DFT results

Q: What does SevenNet-0 (machine-learned potential) give for zinc-blende SiGe ((110) biaxial strain, ε = +2%)?
A: The V/N is 22.4 A^3/atom.

Q: What does r2SCAN give for ZnGa2SeSTe2 in P1?
A: The lattice parameter along the a axis is 5.685 Å, the b-axis lattice constant is 5.796 Å, the unit-cell parameter c is 6.864 Å, the ρ is 5.082 g/cm³, the average distance from each atom to its closest neighbor is 2.427 Å and the shortest S–X distance (X in the first shell) is 2.315 Å.

Task: estimate the r2SCAN result for Ti2VPd3Ge3 in Amm2 (remark: not the ground state; doubtful).
Answer: e-ph coupling constant 0.548 and conduction-electron mean free path at 300 K 1.659 nm

Q: What does LDA give for PtPd5 in P-6m2?
A: The mean density of states in a window of roughly ±0.2 eV centred on EF is 2.215 states/eV per atom.

Task: estimate the LDA result for Al5B2P2N5 in R3m.
Answer: computed band gap Eg 0.00 eV

Q: What does LDA (VWN) give for Fe3Co4Ge in P4/mmm (under an applied pressure of 4 GPa)?
A: The mean density of states in a window of roughly ±0.2 eV centred on EF is 0.926 states/eV per atom, the spin polarization ratio near the Fermi energy is -58.51 % and the maximum spin magnetic moment on a single atom is 2.745 μ_B.

Task: estimate the M06-SX result for NaSbTe2 in R-3m.
Answer: computed direct band gap 1.709 eV
In the lab, NaSbTe2 (alloy, Fm-3m) shows a band gap of 0.47 eV.

Task: estimate the PBEsol result for YPt3P in P4mm.
Answer: lowest zone-center optical phonon frequency (negative if imaginary) 78.32 cm⁻¹

Q: What does LDA+U give for CuAlBr4 in I-4?
A: The V/N is 26.1 A^3/atom.
Experimentally, CuAlBr4 (P-42c) has a volume of 29.04 Å³/atom (293 K, diffraction).

Task: estimate the PET-OMAD-S (machine-learned potential) result for Si3CSn2 in Imm2 ((100) biaxial strain, ε = +1.5%).
Answer: strain energy Es 3.828 meV atom⁻¹ and mean in-plane stress (negative in compression) 1.938 GPa

Task: estimate the r2SCAN result for HfMo3C4 in Cmmm.
Answer: V/N 10.8 A^3/atom

Q: What does PET-OMat-S+D3(BJ) (machine-learned potential) give for Rb2ZrCl4Br2 in I4/m?
A: The V/N is 30.9 A^3/atom.

Task: estimate the MACE-MPA-0 (machine-learned potential) result for Zr4CdGa in I422 ([110] axis strained uniaxially by +2%).
Answer: V/N 21.9 A^3/atom

Task: estimate the HSE06 result for Ba2YO3F in P4/nmm.
Answer: ΔEf -3.30 eV per atom

Task: estimate the PBEsol result for cubic Mg2Si ([111] axis strained uniaxially by -1%).
Answer: strain energy Es 0.745 meV atom⁻¹ and uniaxial stress (+ tensile, − compressive) -1.122 GPa

Q: What does AM05 give for Sr4ZnIn in P4/mmm?
A: The mean density of states in a window of roughly ±0.2 eV centred on EF is 0.692 states/eV per atom.

Task: estimate the EAM (force field) result for FeCoPt2Ni4 in C222.
Answer: bulk modulus 196 GPa

Q: What does HSE06 give for NbNiCu2 in Pmmn?
A: The mean density of states in a window of roughly ±0.2 eV centred on EF is 0.421 states/eV per atom.

Q: What does PBEsol give for SrCaZnTe3 in Cmcm?
A: The static dielectric constant is 14.7.

Q: What does r2SCAN give for GaAl2PAs2 in P3m1 ((0001) biaxial strain, ε = +1.2%)?
A: The V/N is 22.4 A^3/atom.

Q: What does HSEsol give for Cd2HgSe3 in Cc ((001) biaxial strain, ε = +0.75%)?
A: The computed direct band gap is 0.814 eV, the strain energy Es is 0.939 meV atom⁻¹ and the mean in-plane stress (negative in compression) is 0.706 GPa.

Q: What does PBEsol give for YCo2Ag in P4/mmm?
A: The elastic stiffness c12 is 95.78 GPa, the elastic stiffness c13 is 101.5 GPa, the elastic stiffness c33 is 153.9 GPa, the elastic stiffness c44 is 75.09 GPa, the maximum spin magnetic moment on a single atom is 0.977 μ_B and the VRH Poisson's ratio is 0.307.

Task: estimate the HSE06 result for NaPt2Te3 in R-3m.
Answer: computed direct band gap 0.802 eV

Task: estimate the HSE06 result for SrBiS2Cl in C2/m.
Answer: ΔEf -1.42 eV per atom